{"formula": "TaSc8 (001)", "sg": "I4/mmm", "case": "6.7 Å slab", "xc": "HSE03", "remark": "doubtful: it includes the strain energy of another functional's geometry", "specific surface energy [J/m2]": 1.3}
{"formula": "In3Cs2", "sg": "I4/mmm", "xc": "PET-OMat-S (machine-learned potential)", "ΔHf [eV/atom]": -0.1}
{"formula": "Au2Pt3", "sg": "R-3m", "xc": "PET-OMat-S (machine-learned potential)", "C44 [GPa]": 22.57, "ν (Hill average)": 0.409, "aggregate compressional wave velocity VP [km/s]": 3.507, "speed of sound (shear waves, polycrystal) [km/s]": 1.377, "elastic-constant Debye temperature TD [K]": 182.8}
{"formula": "CeNi2As2", "sg": "P4/nmm", "xc": "hybrid DFT (HSE06)", "calculated energy gap [eV]": 0.0}
{"formula": "LaSc5Zn4", "case": "(101) film, about 10 Å thick (on the ordered crystal's own axes), with Hf for the outermost Sc", "xc": "hybrid DFT (HSE06)", "calculated energy gap [eV]": 0.0}
{"formula": "CrMo2Au12", "sg": "I4/m", "xc": "DFT (PBEsol)", "electronic density of states near the Fermi level (within about 0.4 eV) [states/eV per atom]": 0.676, "spin polarization near EF [%]": 42.12, "max. atomic spin moment ms [Bohr magnetons]": 3.518, "energy of mixing ΔE_mix (reference states: CrAu4 and MoAu4, both in space group I4/m) [meV per atom]": -23.11}
{"formula": "Al4GaP4As (010)", "sg": "Imm2", "case": "9.7 Å slab", "xc": "hybrid DFT (HSE06)", "mean NN distance [angstrom]": 2.348, "geometric slab thickness excluding atomic radii [angstrom]": 8.155, "minimum nearest-neighbour distance [angstrom]": 2.319}
{"formula": "SnGa4Sb2S", "sg": "Fmm2", "xc": "DFT (r2SCAN)", "ΔHf [eV/atom]": -0.2}
{"formula": "ScBaNaSi2O7", "sg": "P2_1/m", "xc": "MN12-SX", "calculated largest energy gap near the Fermi level [eV]": 5.835, "calculated energy separation between the highest filled and lowest empty states [eV]": 5.835}
{"formula": "MnSrF5", "sg": "C2/c", "case": "sulfur dopant on a fluorine site (S_F) (site 1 of 3), sublattice concentration 1/20", "xc": "DFT (PBEsol)", "remark": "not the ground state", "cell spin magnetic moment [Bohr magnetons]": 15, "max. atomic spin moment ms [Bohr magnetons]": 3.292}
{"formula": "SnNiSc (10-10)", "sg": "P-62m", "case": "18.5 Å slab", "xc": "DFT (r2SCAN)", "electron work function [eV]": 3.7}
{"formula": "EuRu2As2", "sg": "I4/mmm", "xc": "DFT (PBEsol)", "lattice parameter along the a axis [angstrom]": 4.154, "c-axis lattice parameter [angstrom]": 10.38, "density ρ [g/cm³]": 9.347, "mean NN distance [angstrom]": 2.577, "minimum nearest-neighbour distance [angstrom]": 2.411, "expt.": "a = 4.172, c = 10.778 Å (polycrystal, powder XRD)"}